compound	symmetry	case	expt.	functional	result
Ti2TaMoC4(100) slab	I-4m2, #119	-	-	DFT (r2SCAN)	E_vac − E_F 3.8 eV
Li2CaMo6Se8	P-1, #2	-	-	DFT (r2SCAN)	volume per atom 20 Å^3/atom
Ni3CuH	Pm-3m	-	-	DFT (r2SCAN)	largest site-resolved magnetic moment 0.41 μ_B; μ_0M 0.30 T; abs((N_↑ − N_↓)/(N_↑ + N_↓)) at E_F 56 %; ferromagnetic stabilization energy relative to the lowest competing magnetic order 23 meV per magnetic atom
Rb3Mo10N15	Amm2, #38	-	-	DFT (r2SCAN)	shear modulus μ 57 GPa; modulus of elasticity in tension 154 GPa
B2 ZrOs(211) slab	-	-	-	DFT (r2SCAN)	E_vac − E_F 3.4 eV
Mo3(P2O7)2	P-1, #2	V_Mo^{0} center, Mo-rich chemical potentials	-	DFT (r2SCAN)	formation enthalpy -1.1 eV
Co21Si2C6	Fm-3m, #225	-	-	DFT (PBEsol)	theoretical density 8.70 g cm⁻³; formation energy with respect to competing phases 26 meV atom⁻¹; electronic density of states at the Fermi level N(E_F) 0.59 per eV per atom
Li5TlO4	P42/nmc, #137	-	volume = 10.34 Å³/atom (diffraction)	DFT (r2SCAN)	volume per atom 10 Å^3/atom
CuSc3O6	Ia-3	-	-	DFT (r2SCAN)	B_0 173 GPa
ScInSnS3	P21/m, #11	-	-	r2SCAN+rVV10	theoretical density 4.28 g cm⁻³; formation energy with respect to competing phases 69 meV atom⁻¹; cohesive energy (E_coh) 4.44 eV atom⁻¹
Ni2Sn5	I4/m, #87	-	-	DFT (r2SCAN)	shear modulus μ 30 GPa; modulus of elasticity in tension 80 GPa
Ta3Ru8Sn5	P4/mmm, #123	compare: mixture	-	DFT (PBEsol)	PBEsol equilibrium volume 15.95 Å^3/atom; PBEsol formation energy -0.233 eV atom⁻¹
SrAl2Te4	I422, #97	-	-	the study of doping limits (r2SCAN+rVV10, against HSE06's band edges)	p-type doping limit relative to the valence band maximum 0.31 eV; n-type Fermi-level limit below E_C 0.19 eV
RaO2	I4/mmm, #139	-	-	DFT (r2SCAN)	volume per atom 18 Å^3/atom
HgIn2SnP4	I-42m	-	-	r2SCAN+rVV10	calculated smallest direct gap 0.53 eV
aluminum(III) oxide	P-31m, #162	-	Al2O3 (R-3c): Young's modulus = 390 GPa (99% Al2O3 ceramic); Al2O3 (phase not stated): shear modulus = 162 GPa (ceramic, high purity)	DFT (r2SCAN)	shear modulus μ 54 GPa; modulus of elasticity in tension 134 GPa
fcc Fe23B6	-	-	-	DFT (r2SCAN)	B_0 191 GPa
LiCu2PS4	Pmn21, #31	-	-	a learned potential, harmonic, on a structure that the potential relaxed and DFT didn't	frequency of the softest zone-centre optic mode with a machine-learning interatomic potential (negative when imaginary) 61 cm⁻¹; MLIP highest zone-center phonon frequency without the non-analytical correction 561 cm⁻¹; MLIP-predicted frequency of the softest cell-doubling mode (negative for an unstable mode) 54 cm⁻¹; wavenumber of the largest imaginary mode from a machine-learned force field (written as negative, 0 if absent) 0 cm⁻¹; highest phonon frequency from a machine-learned interatomic potential 588 cm⁻¹; mean phonon frequency ⟨ω⟩ (MLIP) 258 cm⁻¹
Ta5PtZn2	P-4m2, #115	-	-	DFT (r2SCAN)	volume per atom 17 Å^3/atom
BaHg6In14Se14	P-6, #174	-	-	r2SCAN+rVV10	theoretical density 6.38 g cm⁻³; formation energy with respect to competing phases 101 meV atom⁻¹; cohesive energy (E_coh) 2.86 eV atom⁻¹; electronic density of states at the Fermi level N(E_F) 0.35 per eV per atom
sodalite-type Sr4Al6O12Te	-	-	-	hybrid DFT (HSE06)	calculated band-gap energy 3.8 eV
MgScInS4(210) slab	P-4m2, #115	-	-	r2SCAN+rVV10	γ_surf 0.8 J/m^2
Na13Nb4O17	P-1, #2	-	-	DFT (r2SCAN)	theoretical density 3.80 g cm⁻³; formation energy with respect to competing phases 21 meV atom⁻¹; cohesive energy (E_coh) 4.93 eV atom⁻¹
MnFe4Ga	P-1, #2	-	-	DFT (r2SCAN)	net spin moment 2.3 μB/atom
CsWS3(100) slab	C2/m, #12	-	-	r2SCAN+rVV10	γ_surf 0.2 J/m^2
Bi6Ti4O17	P1	-	-	DFT (r2SCAN)	E_form -2.2 eV atom⁻¹
A-type neodymium sesquioxide	-	-	-	the free ion's multiplets	effective magnetic moment of the free f ion at room temperature 3.7 μ_B
orthorhombic germanium(II) sulfide	-	-	smallest direct gap = 1.7 eV (single crystal, 20 K, photoreflectance), band gap = 1.65 eV (orthorhombic, direct), density = 4.24 g/cm³ (single crystal, 298 K)	hybrid DFT (HSE06)	calculated smallest direct gap 1.69 eV; calculated band gap including spin-orbit coupling 1.69 eV; theoretical density 3.97 g cm⁻³; formation energy with respect to competing phases 65 meV atom⁻¹
Li2CaO2	P-3m1, #164	-	-	DFT (r2SCAN)	E_form -2.5 eV atom⁻¹
Cu2CdSiS4	I-42m, #121	-	-	r2SCAN+rVV10	E_form -0.6 eV atom⁻¹
La3SbN	P63/mmc, #194	-	-	DFT (r2SCAN)	E_form -1.2 eV atom⁻¹
FeCrWO6	P42nm, #102	-	-	r2SCAN+U	largest site-resolved magnetic moment 3.97 μ_B; μ_0M 0.25 T; ferromagnetic stabilization energy relative to the lowest competing magnetic order -73 meV per magnetic atom